{"formula": "Pb₂CdS₃", "sg": "Cmcm, no. 63", "case": "(001) facet, 8.7 Å thick film", "xc": "HSE", "mean distance to the closest neighbouring atom [angstrom]": 2.681, "z_max − z_min of the slab's atomic positions [angstrom]": 5.888, "minimum interatomic distance [angstrom]": 2.539}
{"formula": "HfS₃", "sg": "P2₁/m, no. 11", "case": "substitutional vanadium on the Hf site, on 1 of 8 sublattice sites", "xc": "PBEsol+SOC", "net magnetic moment of the simulation cell (spin only) [Bohr magnetons]": 0.999, "largest on-site spin moment [Bohr magnetons]": 0.997, "maximum absolute local orbital moment [Bohr magnetons]": 0.013}
{"formula": "Au₅Cu₃", "sg": "Cmmm, no. 65", "case": "neutral Au monovacancy (site 2 of 3), 32-site supercell, μ_Au at the Au-rich limit", "xc": "GGA-PBEsol", "energy of formation [eV]": 1.08}
{"formula": "Mn₅O₈", "sg": "R3̄m, no. 166", "xc": "HSE12s", "largest on-site spin moment [Bohr magnetons]": 4.285, "measured": "Mn5O8 (C2/m): ordered moment = 2.4 μB (for Mn, 9 K, neutron powder diffraction)"}
{"formula": "Si2CGe", "sg": "Pm", "case": "neutral Si vacancy (site 3 of 8), 32-atom cell, from the pure elements", "xc": "GGA-PBEsol", "remark": "doubtful: it relaxed to a cell whose proportions differ from the given one's by over 8%", "energy of formation [eV]": 0.55}
{"formula": "SrO₂", "sg": "Cmcm, no. 63", "case": "(100) facet, 10.3 Å thick film", "xc": "LDA", "valence band maximum below the vacuum level [eV]": 3.91}
{"formula": "Hf2ZrNbS8", "sg": "Pm", "case": "sheet, 1 layer", "xc": "LDA", "density of electronic states g(E) within roughly 0.2 eV on either side of the Fermi level [states/eV per atom]": 0.351}
{"formula": "Ta2MoN3", "sg": "P-62m", "case": "neutral N vacancy, 36-atom cell", "xc": "LDA", "density of electronic states g(E) within roughly 0.4 eV on either side of the Fermi level [states/eV per atom]": 0.461}
{"formula": "AgCu₇", "sg": "Cmmm, no. 65", "case": "substitutional In on the Ag site, on 1 of 4 sublattice sites", "xc": "BEEF-vdW", "remark": "doubtful: it includes the strain energy of another functional's geometry", "substitutional energy [eV]": -0.12}
{"formula": "TbC₃O₆H₃", "sg": "R3m, no. 160", "xc": "OFR2", "density of electronic states g(E) within roughly 0.4 eV on either side of the Fermi level [states/eV per atom]": 0.236, "spin polarization around the Fermi energy [%]": -100, "largest on-site spin moment [Bohr magnetons]": 5.762, "measured": "ordered moment = 8.86 μB (for Tb, 1.5 K, neutron powder diffraction in a 3 T field)"}
{"formula": "Hf₄MoC₃N₂", "sg": "R3̄m, no. 166", "xc": "r²SCAN", "lattice parameter a [angstrom]": 3.220, "unit-cell parameter c [angstrom]": 39.08}
{"formula": "BaMoO₃", "sg": "P6₃/mmc, no. 194", "case": "substitutional Bi on the Mo site, on 1 of 8 sublattice sites", "xc": "GGA-PBEsol", "density of electronic states g(E) within roughly 0.4 eV on either side of the Fermi level [states/eV per atom]": 0.362}